PBEsol run on orthorhombic Ge₂Mo finished: lattice constant a = 6.324 Å, lattice constant b = 3.436 Å, lattice constant c = 8.553 Å, density = 8.621 g/cm³, mean distance to the nearest neighbour = 2.578 Å, shortest distance between two atoms = 2.529 Å [lab value: a = 6.343, b = 3.451, c = 8.582 Å (diffraction, on the paper's own axes); Ge2Mo (β, MoSi2 type, I4/mmm): density = 8.91 g/cm³ (calculated from X-ray cell)]
PBEsol run on rhombohedral AlLaO₃ (space group R3̄c) finished: lattice constant a = 5.353 Å, lattice constant c = 13.04 Å, density = 6.583 g/cm³, mean distance to the nearest neighbour = 2.016 Å, mean distance from Al to its 6 nearest neighbours = 1.899 Å [lab value: a = 3.79 Å (rhombohedrally distorted perovskite, pseudo-cubic cell), density = 6.51 g/cm³ (rhombohedral perovskite)]